According to r²SCAN, YPtSi (Pnma, no. 62) has a net magnetic moment of 0.00 μB per atom. According to r²SCAN, Bi13O20 (I23, no. 197) has a density of 9.17 g/cm³, an energy above competing phases of 24 meV/atom and a cohesive energy of 3.87 eV/atom. According to r²SCAN, MgFe47Ge16 (I4/mmm, no. 139) has a formation energy of -0.06 eV per atom. According to GGA-PBEsol, Nb4CoSi (P4/mcc, no. 124) has a shear modulus of 106 GPa and a Young's modulus of 270 GPa. According to G0W0@r²SCAN, Bi5Ta3O15 (Pnc2) has a calculated band gap by G0W0 of 3.14 eV. At the r²SCAN level, a dilute Ag solute in Mo24AgSi7 (Im-3) shows a heat of solution of the dopant of 1.44 eV, a heat of solution of the dopant at saturation of 1.44 eV, a change of volume by one atom of the dopant of 4.8 Å³ and a binding energy of the dopant with a vacancy of -0.02 eV. According to r²SCAN, Ba2ThO4 (Pbca) has a net magnetic moment of 0.00 μB per atom. According to r²SCAN+rVV10, CdGa6Te10 (C2) has a shear modulus of 19 GPa and a Young's modulus of 48 GPa. According to r²SCAN, Sc2NiSi (Amm2, no. 38) has a formation energy of -0.68 eV per atom. According to r²SCAN, BaPb3Bi (R3m, no. 160) has a net magnetic moment of 0.00 μB per atom. According to r²SCAN, a (100) slab of NdPd2Ge (Pnma, no. 62) has a work function of 2.78 eV. At the HSE level, ordered Cd0.25Zn0.75Se (P-43m, no. 215) shows a calculated least direct gap of 2.04 eV, a calculated band gap with spin-orbit coupling of 1.90 eV, a density of 5.28 g/cm³ and an energy above competing phases of 13 meV/atom. Experimentally, Cd0.25Zn0.75Se (alloy, F-43m) has a band gap of 2.46 eV (film, 15 K, photoluminescence).